Simulation summary

- Al3Co4Fe in Im-3m, no. 229: r2SCAN shear modulus G 96 GPa, Young modulus 249 GPa
- FeHo7I12 in R-3, no. 148: r2SCAN+rVV10 shear modulus G 15 GPa, Young modulus 37 GPa
- Ta6In3C4 in P-3m1: r2SCAN shear modulus G 111 GPa, Young modulus 279 GPa
- Dy2Se2S in Immm, no. 71: r2SCAN+rVV10 shear modulus G 29 GPa, Young modulus 74 GPa
- α-MnTe in P63/mmc: r2SCAN shear modulus G 25 GPa, Young modulus 65 GPa; vs lab value: MnTe (F-43m): Young's modulus 34 GPa (film, nanoindentation on the)
- Sn4Cu5 in C2, no. 5: r2SCAN shear modulus G 41 GPa, Young modulus 108 GPa
- Hf2YRbO6 in P-31m, no. 162: r2SCAN+rVV10 shear modulus G 25 GPa, Young modulus 65 GPa
- CuNi2Ta in C2/m, no. 12: r2SCAN shear modulus G 73 GPa, Young modulus 196 GPa
- Ba2Ge3Si in R32, no. 155: r2SCAN+rVV10 shear modulus G 32 GPa, Young modulus 79 GPa
- Ge3SiO8 in P3_121, no. 152: r2SCAN shear modulus G 31 GPa, Young modulus 75 GPa
- Zn2CaSrO4 in P2_1/m, no. 11: r2SCAN shear modulus G 56 GPa, Young modulus 141 GPa
- Zr5CN4 in I4/m, no. 87: r2SCAN shear modulus G 165 GPa, Young modulus 408 GPa